Computed values

When rock-salt YN in Fm-3m (-0.75% uniaxial strain along [001]) is calculated with PBEsol, the computed bandgap is 0.00 eV. When unstrained YN (Fm-3m) is measured, the band gap is 1.5 eV.
We ran PET-OMat-S (machine-learned potential) on orthorhombic Sr₂Fe₃O₃S₂ in Pbam (remark: doubtful: it relaxed to a cell whose proportions differ from the given one's by over 8%) and found that its incompressibility is 79 GPa.
We ran r2SCAN+rVV10 on rock-salt GeSe in Fm-3m and found that its volume is 21.8 Å3/atom. Measurements on GeSe (Pnma) find a volume of 22.91 Å³/atom (diffraction).
We ran AM05 on Pt6AlIn in P4/mmm (P4/mmm order with 67% unlike pairs) and found that its density of states within about 0.4 eV of the Fermi energy is 0.648 states/eV per atom.
We ran PBEsol on rock-salt gallium telluride in Fm3̄m (uniaxial ε_[001] = +1.5%, ε⊥ = 0) and found that its density of states within about 0.2 eV of the Fermi energy is 0.401 states/eV per atom, its Fermi velocity averaged over the Fermi surface is 11.36 10⁵ m/s, its strain energy is 1.223 meV/atom and its uniaxial stress σ (positive in tension) is 1.300 GPa.
We ran GW (G0W0 from HSE06) on trigonal MgAl₂GeO₆ in P3̄m1 ((0001) biaxial strain, ε = -2.4%) and found that its computed bandgap is 4.00 eV.
When orthorhombic Rb₂CdSi in Cmcm is calculated with PBEsol, the formation energy is 0.00 eV atom⁻¹.
We ran vdW-DF-cx on tetragonal FeIr₈ in I4/mmm and found that its total magnetic moment per atom is 0.16 μ_B/atom.
When monoclinic AgAuSnO₂ in C2/c is calculated with B1WC, the computed direct band gap is 1.791 eV.
We ran r2SCAN on tetragonal RePd₅Ge in P4/mmm (remark: doubtful: the run may have ended in a false, metastable or unconverged electronic or spin state) and found that its density is 12.16 g/cm3, its mean nearest-neighbor separation is 2.587 angstrom, its lattice parameter along the a axis is 3.908 angstrom, its c is 7.075 angstrom and its Ge-site bond length averaged over the 8 nearest neighbours is 2.518 angstrom.
When cubic TaGaF₃ in Pm3̄m is calculated with MS1 (remark: doubtful: a missing or small moment may come from starting with too little spin, or none), the density of states within about 0.4 eV of the Fermi energy is 1.042 states/eV per atom.
When tetragonal RhCo₂Ni₂Al₅ in P4/mmm is calculated with HSE06 (remark: without LO-TO splitting), the maximum zone-center phonon frequency (no LO-TO splitting) is 435 cm-1.